{"formula": "rutile ferrous fluoride", "xc": "SevenNet-0 (machine-learned potential)", "min. optical phonon freq. at Γ (imag. as negative) [cm^-1]": 79.42}
{"formula": "hexagonal AlBN2", "sg": "P-6m2", "xc": "rev-vdW-DF2", "calculated band gap [eV]": 2.3}
{"formula": "trigonal Se", "sg": "P3221", "xc": "PBEsol+D3(BJ)", "remark": "doubtful: it relaxed to a cell whose proportions differ from the given one's by over 8%", "structural energy difference relative to the C2/m form [meV atom⁻¹]": -64.94}
{"formula": "hcp aluminum", "sg": "P63/mmc", "xc": "PBEsol", "mean atomic volume [Å^3/atom]": 16, "measured": "Al (Fm-3m): volume = 16.60 Å³/atom (diffraction)"}
{"formula": "rock-salt scandium mononitride", "sg": "Fm-3m", "xc": "PBEsol", "crystal density [g/cm^3]": 4.377, "unit-cell edge length a [Å]": 4.473, "measured": "density = 4.21 g/cm³ (B1), a = 4.502 Å (rocksalt)"}
{"formula": "trigonal Y2AsTe2S", "sg": "P-3m1", "xc": "r2SCAN", "crystal density [g/cm^3]": 5.840, "mean distance to the closest neighbouring atom [Å]": 2.887, "unit-cell edge length a [Å]": 3.963, "cell length c [Å]": 11.29, "average As-site bond length (6 nearest neighbors) [Å]": 3.038}
{"formula": "tetragonal cadmium mercury bromide CdHgBr4", "sg": "P-4m2", "case": "-1% biaxial strain in the (001) plane", "xc": "PBE+D3(BJ)", "E(ε) − E(0) [meV atom⁻¹]": 0.438, "⟨σ∥⟩ (tension positive) [GPa]": -0.187}
{"formula": "rhombohedral HgCdSSe", "sg": "R3m", "case": "-3% biaxial strain in the (0001) plane, other dimensions held", "xc": "SCAN", "E(ε) − E(0) [meV atom⁻¹]": 21.30, "⟨σ∥⟩ (tension positive) [GPa]": -4.371}
{"formula": "zinc-blende aluminum arsenide", "case": "-1.5% uniaxial strain along [111]", "xc": "PBEsol", "mean atomic volume [Å^3/atom]": 23, "measured": "unstrained AlAs (F-43m): volume = 22.67 Å³/atom (diffraction)"}
{"formula": "tetragonal SnHfGe2O8", "sg": "I-4m2", "xc": "PBE", "hole conductivity effective mass (directional harmonic mean) [mₑ]": 2.625}
{"formula": "monoclinic Si2GeSn", "sg": "Cm", "case": "-0.5% uniaxial strain along [100]", "xc": "GFN1-xTB (tight binding)", "mean atomic volume [Å^3/atom]": 25}
{"formula": "Sn5CdO6", "sg": "Pmm2", "case": "+1% biaxial strain in the (001) plane, other dimensions held", "xc": "PBE+D3(BJ)", "E(ε) − E(0) [meV atom⁻¹]": 1.135, "⟨σ∥⟩ (tension positive) [GPa]": 1.284}
{"formula": "tetragonal scandium tantalate", "sg": "P-4m2", "xc": "mBJ", "calculated band gap [eV]": 4.1}
{"formula": "tetragonal thorium bismuth nitride Th2BiN2", "sg": "I4/mmm", "xc": "PBEsol", "calculated band gap [eV]": 0.0}
{"formula": "tetragonal Ge4Si", "sg": "I-4m2", "xc": "r2SCAN", "min. optical phonon freq. at Γ (imag. as negative) [cm^-1]": 69.04}
{"formula": "monoclinic copper indium gallium oxide Cu2InGaO4", "sg": "P2/m", "xc": "PBEsol", "bulk modulus B0 [GPa]": 148}
{"formula": "monoclinic scandium gallium aluminum oxide ScGa2AlO6", "sg": "Cm", "case": "at 2.5 GPa", "xc": "GLLB-SC", "remark": "doubtful", "hole conductivity effective mass (directional harmonic mean) [mₑ]": 1.386}
{"formula": "K2Sb2TiS6", "sg": "P-3", "xc": "PBEsol", "shear modulus (VRH average) [GPa]": 18.64, "aggregate Young's modulus Y (VRH) [GPa]": 47.53, "elastic stiffness constant C11 [GPa]": 79.92, "elastic stiffness constant C12 [GPa]": 26.98, "elastic stiffness constant C13 [GPa]": 15.65}
{"formula": "YGaAl2N4", "sg": "P3m1", "case": "-1% uniaxial strain along [0001]", "xc": "PBE", "calculated direct band gap [eV]": 2.468}
{"formula": "hexagonal intermetallic AuHg", "sg": "P63/mmc", "xc": "PET-OMAD-S (machine-learned potential)", "E_form [eV atom⁻¹]": 0.0}
{"formula": "orthorhombic hafnium zirconium titanium nitride Hf2ZrTi2N5", "sg": "Imm2", "xc": "PW91", "density of states within about 0.2 eV of the Fermi energy [states/eV per atom]": 0.392}
{"formula": "trigonal W4Se7Te", "sg": "P3m1", "xc": "PBE+D3(BJ)", "unit-cell edge length a [Å]": 3.307, "cell length c [Å]": 25.82, "crystal density [g/cm^3]": 9.614, "mean distance to the closest neighbouring atom [Å]": 2.553, "shortest Te–X distance (X in the first shell) [Å]": 2.707, "d_max from Te to its first coordination shell [Å]": 2.707}
{"formula": "rutile hafnia", "xc": "MS2", "remark": "doubtful: it includes the strain energy of another functional's geometry", "E_form [eV atom⁻¹]": -3.5, "measured": "HfO2 (monoclinic, P21/c): formation enthalpy = -1140 kJ/mol (298 K)"}
{"formula": "orthorhombic intermetallic Ti3W3Ir2", "sg": "Pmm2", "case": "+2.4% biaxial strain in the (001) plane, other dimensions held", "xc": "PBEsol", "density of states within about 0.2 eV of the Fermi energy [states/eV per atom]": 0.651, "E(ε) − E(0) [meV atom⁻¹]": 32.13, "⟨σ∥⟩ (tension positive) [GPa]": 13.66}